Computed values

LDA predicts that MnCo5Pd2 [P3m1] (remark: doubtful) has a formation energy from the elements of 0.09 eV atom⁻¹.
MACE-MPA-0 (machine-learned potential) gives tetragonal Ni<sub>2</sub>Pt<sub>2</sub>Co<sub>2</sub>CuMn [P4/mmm, tetragonal] a lowest zone-centre optic mode frequency (negative when imaginary) of 54.56 1/cm.
PET-OMAD-S (machine-learned potential) predicts that In4NSb3 [Amm2] has a formation energy from the elements of 0.14 eV atom⁻¹.
GGA-PBE gives B1 barium sulphide (uniaxial strain ε = +2% along [001]) an energy relative to the unstrained structure of 3.229 meV per atom and a uniaxial stress (tension positive) of 1.507 GPa.
LDA gives Cs2PdCl6 [Fm-3m] a theoretical E<sub>gap</sub> of 1.20 eV.
SevenNet-l3i5 (machine-learned potential) predicts that ZnO [P42/mnm] (+2% uniaxial strain along [001], other dimensions held) (remark: without LO-TO splitting) has a highest-frequency Γ mode without LO–TO splitting of 521 1/cm. In experiments on unstrained ZnO (P63mc), the highest zone-centre phonon is 551.7 cm⁻¹ (single crystal, 10 K, inelastic neutron scattering).
PBE+D3(BJ) gives trigonal Mo<sub>2</sub>S<sub>3</sub>Se [P3m1, trigonal] (uniaxial strain ε = +3% along [1-100]) an atomic volume of 18.2 Å^3/atom.
LAK gives fluorite hafnium dioxide a ΔE relative to Pca21 of 73.91 meV per atom.
GGA-PBE gives monoclinic TaSbO<sub>5</sub> [Pm, monoclinic] an ε<sub>s</sub> of 35.1.
r²SCAN gives orthorhombic In<sub>5</sub>P<sub>2</sub>As<sub>3</sub> [Imm2, orthorhombic] (under biaxial strain of +1.5% in the (010) plane) a largest In–ligand distance in the first coordination shell of 2.657 Å and a (010) out-of-plane strain of -0.954 %.
GGA-PBE gives 18R-zinc(II) sulfide [R3m, rhombohedral] (under biaxial strain of +1% in the (0001) plane) a (0001) out-of-plane strain of -0.581 %.
HSEsol predicts that tetragonal Ru<sub>2</sub>SrGeO<sub>6</sub> [P4/mmm, tetragonal] (pressurized to 2 GPa) (remark: doubtful) has a net magnetization of 0.40 μ_B/atom.
LDA predicts that trigonal Ag<sub>3</sub>Li<sub>3</sub>Cl<sub>5</sub>Br [P3m1, trigonal] has an atomic volume of 18.0 Å^3/atom.
LDA predicts that CsCl-type PdMg [Pm-3m, cubic] (remark: doubtful) has a ⟨v<sub>F</sub>⟩ of 6.083 10⁵ m/s.
r²SCAN predicts that trigonal Al<sub>12</sub>CuAgIr<sub>2</sub> [P3m1, trigonal] (pressurized to 20 GPa) has a ΔV/V<sub>0</sub> of -13.54 %.
PET-OMat-S (machine-learned potential) predicts that tetragonal NbTi<sub>3</sub>MoN<sub>5</sub> [I4mm, tetragonal] has an atomic volume of 10.0 Å^3/atom.
GGA-PBE gives Ge2 Ho3 Ni1 [Pnma] an atomic volume of 22.0 Å^3/atom.
GGA-PBEsol gives orthorhombic Sn<sub>2</sub>NiCu<sub>5</sub> [Amm2, orthorhombic] (-3% biaxial strain parallel to (010), zero out-of-plane strain) a theoretical E<sub>gap</sub> of 0.00 eV.
GGA-PBEsol predicts that orthorhombic VTaO<sub>5</sub> [Cmcm, orthorhombic] (constrained to the TaNbO<sub>5</sub> lattice) has a theoretical E<sub>gap</sub> of 0.15 eV.
GGA-PBEsol gives orthorhombic Cu<sub>8</sub>HfSrGe<sub>2</sub> [Cmmm, orthorhombic] (-2.4% biaxial strain parallel to (010), zero out-of-plane strain) a mean distance to the closest neighbouring atom of 2.491 Å, a shortest Sr–neighbor distance in the first coordination shell of 2.822 Å and a largest Sr–ligand distance in the first coordination shell of 2.860 Å.
PBE+D3 predicts that BiSb3S6 [R3m] (remark: without LO-TO splitting) has a highest-frequency Γ mode without LO–TO splitting of 278 1/cm.
revPBE gives NiPt [P3m1] (spins ferromagnetic) a net magnetization of 0.50 μ_B/atom. In the lab, Ni0.5Pt0.5 (alloy, Fm-3m) shows a saturation moment per atom of 0.22 μB (average moment per atom).
PBE0@PBE gives orthorhombic Al<sub>2</sub>LuLaO<sub>6</sub> [Imm2, orthorhombic] a theoretical smallest valence-to-conduction band gap at the same k-point of 7.093 eV.
PBE+D3(BJ) predicts that Mo3ReS6Se2 [P-6m2] (+1% uniaxial strain along [1-100]) has a theoretical E<sub>gap</sub> of 0.00 eV.
WC predicts that tetragonal lutetium orthotantalate [I-4m2, tetragonal] (remark: doubtful) has a m<sub>e</sub>* of 0.48 m_e.
GGA-PBEsol predicts that a free-standing 2D crystal of ZrSSe has a mean distance to the closest neighbouring atom of 2.604 Å, a thickness t measured between outermost atomic centres of 3.244 Å, a lattice parameter along the a axis of 3.580 Å and an avg. NN distance at the Zr site (6 neighbors) of 2.629 Å.
optB88-vdW gives CuAu-I ordered InGaAs2 [P-4m2] an elastic modulus C<sub>44</sub> of 36.40 GPa, a Poisson's ratio (Voigt–Reuss–Hill average) of 0.270, an estimated Vickers hardness (empirical correlation) of 4.344 GPa, a longitudinal acoustic velocity (polycrystalline average) of 4.206 km/s, a speed of sound (shear waves, polycrystal) of 2.361 km/s and an elastic Debye temperature θ<sub>D</sub> of 261.1 K.
MACE-MPA-0 (machine-learned potential) predicts that orthorhombic lead zirconate titanate 50/50 [Pmm2, orthorhombic] (remark: doubtful: it relaxed to a cell whose proportions differ from the given one's by over 8%) has an atomic volume of 14.7 Å^3/atom.
GGA-PBEsol predicts that hexagonal Ru<sub>6</sub>La<sub>2</sub>SiGe<sub>3</sub> [P-6m2, hexagonal] (under biaxial strain of -1.2% in the (0001) plane) has a lattice parameter along the a axis of 5.545 Å, a length of lattice vector c of 7.527 Å, a crystallographic density D<sub>x</sub> of 9.364 g cm⁻³, a mean distance to the closest neighbouring atom of 2.577 Å, a shortest La–neighbor distance in the first coordination shell of 3.201 Å and a largest La–ligand distance in the first coordination shell of 3.764 Å.
rigid-ion Morse (force field) gives Ruddlesden-Popper ZrSr<sub>2</sub>O<sub>4</sub> [I4/mmm, tetragonal] (under biaxial strain of -3% in the (001) plane) an atomic volume of 15.1 Å^3/atom.
GW (G₀W₀@PBEsol) predicts that rhombohedral AlGaO<sub>3</sub> [R3, rhombohedral] (under biaxial strain of +3% in the (0001) plane) has a theoretical smallest valence-to-conduction band gap at the same k-point of 5.531 eV. In the lab, AlGaO3 (alloy, R-3c) shows a band gap of 6.45 eV (film, XPS energy-loss onset).
GGA-PBEsol gives a free-standing 2D crystal of MgC<sub>12</sub> a DOS within ~0.2 eV of E<sub>F</sub> of 0.071 states/eV per atom.